DFT results

hexagonal NiSe in No. 194 | r²SCAN | electrical resistivity at 300 K 31 μΩ-cm
Föppl-structure LiO | revPBE+D3 | hole eff. mass (directional harmonic avg.) 3.169 m_e
W2RhAl5 in P4/mmm | GGA-PBE | mean atomic volume 15 Å^3/atom
zinc-blende AlP in No. 216 | GFN1-xTB (tight binding) | mean atomic volume 22 Å^3/atom
cubic AlAs, biaxially strained by -2.4% in the (110) plane | PBEsol on HSE06 bands + SOC | isotropic average of the electron mobility at room temperature 491.0 cm²/(V s) | directionally averaged electron mobility in the plane of the applied strain at room temperature 302.2 cm²/(V s) | μ$_e$,⊥(300 K) along the strain-plane normal 868.6 cm²/(V s) | μ$_h$ (300 K, directional average) 388.3 cm²/(V s) | average hole mobility in the strained plane at room temperature 526.6 cm²/(V s) | p-type carrier mobility at room temperature, perpendicular to the plane of applied strain 111.8 cm²/(V s) [measured: unstrained AlAs (F-43m): hole mobility 105 cm²/(V s) (300 K); unstrained AlAs (zincblende, F-43m): electron mobility 294 cm²/(V s) (300 K, drift mobility)]
C15 LaPt$_2$ | GGA-PBEsol | D$_{calc}$ 15.11 g cm⁻³ | mean nearest-neighbour distance 2.897 Å | unit cell dimension a 7.749 Å | mean bond length between the Pt site and its 6 nearest neighbours 2.740 Å [measured: a = 7.755 Å (diffraction)]
D022 TiAl3 in I4/mmm | r²SCAN | D(E) averaged from about 0.2 eV below to about 0.2 eV above E$_F$ 0.409 states/eV per atom | mean magnitude of the group velocity on the Fermi surface 4.958 10⁵ m/s | direction-averaged Drude plasma frequency 4.382 eV | basal-plane Drude plasma energy ħω_p 4.535 eV | intraband plasma frequency ω$_p$ (E ∥ c) 4.059 eV | product of resistivity and electron mean free path, averaged over directions 14.52 10⁻¹⁶ Ω m²
Nb$_2$ZrCN$_2$ in No. 139 | GGA-PBEsol | D(E) averaged from about 0.2 eV below to about 0.2 eV above E$_F$ 0.412 states/eV per atom | Voigt–Reuss–Hill shear modulus 162.6 GPa | E$_{VRH}$ 411.8 GPa | elastic stiffness constant C$_{11}$ 493.5 GPa | elastic stiffness constant C$_{12}$ 264.5 GPa | elastic stiffness constant C$_{13}$ 111.5 GPa
A15 SnTa$_3$ | PET-MAD-S 1.6 (machine-learned potential) (remark: without LO-TO splitting) | maximum zone-center phonon frequency (no LO-TO splitting) 179 cm⁻¹
cubic BAs in No. 216, biaxially strained by +2.25% in the (001) plane | HSE | calculated min. direct gap 3.769 eV [measured: unstrained BAs (zinc blende, F-43m): smallest direct gap 4.12 eV (300 K, spectroscopic ellipsometry)]
Ga$_6$La in No. 221 | GGA-PBE | E$_{form}$ 0.2 eV atom⁻¹
fluorite-type Al$_2$Pt in No. 225, (110) biaxial strain, ε$_∥$ = +4.5%, ε$_⊥$ = 0 | PET-OMAD-S (machine-learned potential) (remark: without LO-TO splitting) | maximum zone-center phonon frequency (no LO-TO splitting) 252 cm⁻¹